First-principles data

LuMnO3 (space group P6_3cm) was studied in PBE+U, where its atomic volume equals 12 Å³/atom. Experimentally, it has a volume of 11.98 Å³/atom (diffraction).
Within AM05, calcite CaCO3 (space group R-3c) is found to have an atomic volume of 12 Å³/atom. When it is measured, the volume is 12.29 Å³/atom (298 K, diffraction).
spinel MgCr2O4 was studied in revPBE, where its atomic volume equals 11 Å³/atom. Experimentally, it has a volume of 10.32 Å³/atom (293 K, diffraction).
Within AM05, CsOH (space group Cmc21) is found to have an atomic volume of 19 Å³/atom.
Within revTPSS, RbAuI3 (space group C2/m) is found to have an atomic volume of 42 Å³/atom. Experiment gives it a volume of 40.85 Å³/atom (295 K, diffraction).
chalcopyrite CuGaTe2 was studied in PBE+D3, where its atomic volume equals 27 Å³/atom.
NaGe3P3 (space group Pmc2_1) was studied in HSE06+D3, where its atomic volume equals 21 Å³/atom. In experiments on it, the volume is 22.51 Å³/atom (93 K, diffraction).
orthorhombic LiCuVO4 was studied in B3LYP, where its atomic volume equals 11 Å³/atom. Experiment gives it a volume of 10.29 Å³/atom (diffraction).
Within AM05, delafossite CuInO2 (space group R-3m) is found to have an atomic volume of 14 Å³/atom. In experiments on it, the volume is 13.60 Å³/atom (diffraction).
CeCu2Si2 (space group I4/mmm) was studied in revPBE+D3, where its atomic volume equals 15 Å³/atom. Measurements on CeCu2Si2 (I4/mmm) find a volume of 16.59 Å³/atom (198 K, diffraction).
Fe7C3 (space group Pnma) was studied in r²SCAN, at 300 K with vibrations, where its atomic volume equals 9 Å³/atom. In the lab, it shows a volume of 9.31 Å³/atom (diffraction).
Sr (space group Fm-3m) was studied in B3LYP, where its atomic volume equals 56 Å³/atom. As measured, it has a volume of 56.32 Å³/atom (diffraction).
Within AM05, Th3P4-type La3Se4 is found to have an atomic volume of 26 Å³/atom. Experimentally, it has a volume of 26.56 Å³/atom (diffraction).
Within rVV10, HgIn2S4 thiospinel is found to have an atomic volume of 24 Å³/atom. Experimentally, it has a volume of 22.57 Å³/atom (diffraction).
Cd12Ge17B8O58 (space group P-4) was studied in rev-vdW-DF2, where its atomic volume equals 11 Å³/atom. Experiment gives it a volume of 11.02 Å³/atom (293 K, diffraction).
LiNiPO4 (space group Pnma) was studied in RPBE, where its atomic volume equals 11 Å³/atom. In experiments on it, the volume is 9.81 Å³/atom (diffraction).